Calculated properties

When a Ge_{Ga} center in Sr3Ga2P4 (C2/c) (1 in 8) is calculated with HSE, the computed widest gap near the Fermi level is 1.182 eV and the computed gap between filled and empty levels is 0.000 eV.
When NbAl8 (C2/m) (middle pair) is calculated with GGA-PBEsol (remark: doubtful: the cell, or its vacuum, may be too small for this result), the interaction energy of the pair (negative for attraction) is -0.003 eV.
We ran r2SCAN+rVV10 on GeO (Pca2_1) and found that its lattice constant a is 5.054 Å, its lattice constant b is 5.268 Å and its lattice constant c is 4.740 Å.
When a Li_{i}× center in LiAg3I4 (I-42m) (32-atom cell, from the pure elements) is calculated with HSE (remark: doubtful: it includes the strain energy of another functional's geometry), the defect formation energy is 0.77 eV.
We ran r2SCAN+rVV10 on K2NiO2 (I4/mmm) and found that its largest spin moment on one atom is 1.325 μB.
When K2H2SeS (P1) is calculated with GGA-PBEsol (remark: doubtful), the hole mass (harmonic mean over directions) is 3.424 m_e.
We ran MACE-MPA-0 (machine-learned potential) on a Va_{Sc}× center (site 2 of 2) in Sc3Ti2TaN6 (C2/m) (36-atom cell, from the pure elements) and found that its defect formation energy is 3.63 eV.
We ran r²SCAN on the (010) surface of Ca3Zn2As4 (C2/m) (4.1 Å film) and found that its ionization potential is 3.88 eV.
We ran r²SCAN on a (110)-oriented surface of RhPdAgIn (F-43m) (6.7 Å film) and found that its density of states within about 0.2 eV of the Fermi level is 0.482 states/eV per atom.
We ran GGA-PBEsol on a Va_{Zr}× center (site 1 of 3) in Zr5N2 (P-1) (28-atom cell) and found that its density of states within about 0.4 eV of the Fermi level is 0.792 states/eV per atom.
We ran GGA-PBEsol on an In_{Ga} center in La2Cu2Ga (P4/mbm) (1 in 6) and found that its density of states within about 0.4 eV of the Fermi level is 0.755 states/eV per atom.
When a Sc_{Fe} center (next to 4 Al and 4 Fe) in D03 Fe3Al (1 in 24) is calculated with LDA (remark: doubtful: it includes the strain energy of another functional's geometry), the substitution energy is 0.71 eV.
When a (110)-oriented surface of Mg2Zr2Ti (I4/mmm) (4.3 Å film) is calculated with LDA, the density of states within about 0.2 eV of the Fermi level is 1.246 states/eV per atom.
When a P_{O} center (next to 1 In and 2 Ta) in wolframite InTaO4 (P2/c) (3.12% P) is calculated with GGA-PBEsol, the computed gap between filled and empty levels is 0.610 eV.
We ran LDA on a Cd_{Al} center (next to 2 Co, 2 Ni and 4 Pt) in CoPt3Ni2Al6 (C2/m) (1 in 12) (remark: not the ground state; doubtful: it includes the strain energy of another functional's geometry) and found that its substitution energy is 1.60 eV.
When Te substituting for As in In2Ga5As2Sb5 (Imm2) (1 in 4) is calculated with GGA-PBEsol (remark: doubtful), the substitution energy is 0.23 eV.
We ran LDA on Zr4N5 (I4/m) and found that its computed band gap is 0.00 eV.
We ran mBEEF on a (100)-oriented surface of CaTiIr2Ge (I-4m2) (8.1 Å film) and found that its density of states within about 0.2 eV of the Fermi level is 0.647 states/eV per atom.
We ran HSE on Pd3Pt2Ag3 (Amm2) (remark: doubtful: it includes the strain energy of another functional's geometry) and found that its energy of mixing from Pt5Ag3 and Pd5Ag3 in the Amm2 structure is -10.28 meV/atom.
When a Va_{Cu}× center (6-fold site) in MgCu5 (F-43m) (48-atom cell) is calculated with HSE, the density of states within about 0.4 eV of the Fermi level is 0.274 states/eV per atom.
When Ba2Fe2OSe2F2 (I4/mmm) is calculated with optPBE-vdW, the density of states within about 0.4 eV of the Fermi level is 0.424 states/eV per atom, the spin polarisation near the Fermi level is -38.22 % and the largest spin moment on one atom is 3.410 μB.
Experiment gives CrPt3 (Pm-3m) a saturation moment per atom of 0.545 μB (Cu3Au type, 0 K, ordered state). When L12 CrPt3 is calculated with HSE, the net moment is 0.66 μB per atom.
As measured, TiMo2AlC2 (P63/mmc) has a = 2.997, c = 18.661 Å (powder XRD). We ran r²SCAN on TiMo2AlC2 (P6_3/mmc) and found that its lattice constant a is 2.987 Å and its lattice constant c is 18.75 Å.
We ran HSE06+D3(BJ) on a Cl_{Se} center (site 3 of 3) in Sb4Se3 (C2/m) (1 in 18) and found that its density of states within about 0.4 eV of the Fermi level is 0.171 states/eV per atom.